{"formula": "CuAu-ordered InGaSb2", "xc": "GGA-PBEsol", "remark": "doubtful", "c44 [GPa]": 30.96, "Poisson's ratio (Voigt–Reuss–Hill average)": 0.292, "empirically predicted hardness HV [GPa]": 3.404, "aggregate compressional wave velocity VP [km/s]": 3.692, "shear sound speed (polycrystalline) [km/s]": 2.000, "θD from elastic constants [K]": 210.3}
{"formula": "KZnLaH6", "sg": "P3m1", "case": "+1.5% shear strain between [0001] and [1-100]", "xc": "PBE0@PBE", "calculated Eg^dir [eV]": 3.815}
{"formula": "HgSnS2", "sg": "#187", "xc": "rev-vdW-DF2", "cell volume per atom [A^3/atom]": 31.9}
{"formula": "Fe2Mn2O7", "sg": "Fdd2", "xc": "r²SCAN", "maximum spin magnetic moment on a single atom [Bohr magnetons]": 3.850}
{"formula": "α-Hg3S2Cl2", "case": "pressurized to 1 GPa", "xc": "r²SCAN", "cell volume per atom [A^3/atom]": 25.6, "lab value": "Hg3S2Cl2 (I213) at ambient pressure: volume 25.52 Å³/atom (diffraction)"}
{"formula": "SiO2", "sg": "Ama2", "case": "+2% biaxial strain in the (100) plane, other dimensions held", "xc": "GGA-PBEsol", "remark": "doubtful", "hole conductivity effective mass (directional harmonic mean) [m_0]": 3.942}
{"formula": "PbSO3", "sg": "P21/m", "case": "+1.5% biaxial strain in the (010) plane", "xc": "LAK", "electron effective mass m* [m_0]": 0.66}
{"formula": "Sn2SiGeSe8", "case": "two-dimensional crystal", "xc": "revPBE", "calculated Eg^dir [eV]": 0.360}
{"formula": "iron palladium", "sg": "#166", "case": "(10-10) plane strained biaxially by -3%", "xc": "GGA-PBE", "calculated electronic band gap [eV]": 0.00}
{"formula": "AlFeO3", "sg": "#161", "xc": "DFT-LDA", "remark": "not the ground state; doubtful: it includes the strain energy of another functional's geometry", "ΔHf [eV per atom]": -2.33}
{"formula": "BiTaO4", "sg": "Cmmm", "case": "on the lattice of BiVO4", "xc": "GGA-PBEsol", "average nearest-neighbour interatomic distance [Å]": 1.985, "average distance from the Ta site to its 6 nearest neighbors [Å]": 1.965}
{"formula": "CsKPtF6", "sg": "F-43m", "case": "+3% uniaxial strain along [111]", "xc": "B3LYP", "calculated electronic band gap [eV]": 5.12}
{"formula": "SrAl2SnO6", "sg": "#121", "xc": "SevenNet-0 (machine-learned potential)", "ΔHf [eV per atom]": -2.46}
{"formula": "NbMoN2", "sg": "#156", "case": "pressurized to 8 GPa", "xc": "MACE-MPA-0 (machine-learned potential)", "cell volume per atom [A^3/atom]": 12.0}
{"formula": "manganese metagermanate ilmenite", "xc": "GGA-PBEsol", "cell volume per atom [A^3/atom]": 10.5, "lab value": "MnGeO3 (Pbca): volume 12.07 Å³/atom (diffraction)"}
{"formula": "WNbMo2", "sg": "#10", "xc": "WC", "cell volume per atom [A^3/atom]": 16.0}